compound  symmetry  case  theory  remark  highest-frequency Γ mode without LO–TO splitting [cm⁻¹]  expt.
Ga<sub>8</sub>As<sub>7</sub>Sb  P-4m2, tetragonal  -  DFT-PBEsol  without LO-TO splitting  262  -
Y<sub>2</sub>SiMoO<sub>8</sub>  I-4, tetragonal  +2.4% biaxial strain in (001), no Poisson relaxation  r2SCAN+D3(BJ)-ATM  without LO-TO splitting  874  -
Nb<sub>6</sub>VAl  Cmmm, orthorhombic  -  DFT-PBEsol  without LO-TO splitting  339  -
CaMg<sub>5</sub>P<sub>4</sub>  P-3m1, trigonal  (0001) in-plane biaxial strain of +0.8%  DFT-PBEsol  without LO-TO splitting  342  -
cubic ZnTe  -  -  DFT-PBEsol  without LO-TO splitting  182  highest zone-centre phonon 177 cm⁻¹ (zinc blende, single crystal, 300 K, off-resonance Raman)
TaVSiC<sub>3</sub>  P3m1, trigonal  -  DFT-PBEsol  without LO-TO splitting  752  -
CdCN<sub>2</sub>  R-3m, rhombohedral  -  DFT-PBEsol  without LO-TO splitting  2042  -
ZrTi2TaN4  P2/m  -  DFT-PBEsol  without LO-TO splitting  582  -
KNbO3  P4mm  -  DFT-HSE06  without LO-TO splitting  663  KNbO3 (orthorhombic perovskite, Amm2): highest zone-centre phonon 602 cm⁻¹ (ceramic, 300 K, Raman scattering)
SrMgAu<sub>2</sub>Si<sub>2</sub>  P-3m1, trigonal  -  PET-OMAD-S (machine-learned potential)  without LO-TO splitting  284  -
InAlPAs  Pmm2  +2% biaxial strain in the (001) plane  DFT-r2SCAN  without LO-TO splitting  386  -
La<sub>4</sub>S<sub>2</sub>TeSeH<sub>4</sub>  C2/m, monoclinic  -  DFT-PBEsol  without LO-TO splitting  1080  -
Cu<sub>4</sub>SnSiS<sub>6</sub>  Cm, monoclinic  (001) in-plane biaxial strain of -1.2%  DFT-HSE06  without LO-TO splitting  555  -
LuNbO<sub>4</sub>  Cmcm, orthorhombic  -  r2SCAN+D3(BJ)  without LO-TO splitting  897  -
Cd<sub>3</sub>HgTe<sub>4</sub>  R3m, rhombohedral  uniaxial strain ∥ [1-100]: +2.25%  Stillinger-Weber (force field)  without LO-TO splitting  201  -
AuIn2  Fm-3m  -0.8% uniaxial strain along [111]  DFT-PBEsol  without LO-TO splitting  122  -
Cd<sub>3</sub>ZnS<sub>4</sub>  P-43m, cubic  -  DFT-PBEsol  without LO-TO splitting  298  -
Hf<sub>2</sub>SiO  P6<sub>3</sub>/mmc, hexagonal  (0001) in-plane biaxial strain of +1.5%  SG4  without LO-TO splitting  453  -
NiWO<sub>4</sub>  P2/c, monoclinic  -  DFT-PBEsol  not the ground state; without LO-TO splitting  829  highest zone-centre phonon 892 cm⁻¹ (monoclinic wolframite, single crystal, 300 K, polarized Raman scattering)
HfZrN2O  I4mm  -  DFT-r2SCAN  without LO-TO splitting  790  -
HfZrNi4Al2  P-6m2  -  PET-OMat-S (machine-learned potential)  without LO-TO splitting  351  -
Ca<sub>4</sub>SSe<sub>3</sub>  Cmmm, orthorhombic  (001) in-plane biaxial strain of -3.6%  DFT-PBEsol  without LO-TO splitting  281  -
LiKMoO<sub>4</sub>  I-4, tetragonal  -  DFT (LDA)  without LO-TO splitting  920  -
ZrTiSnS6  P3m1  on the lattice of ZrTiSnSe6  rVV10  without LO-TO splitting  318  -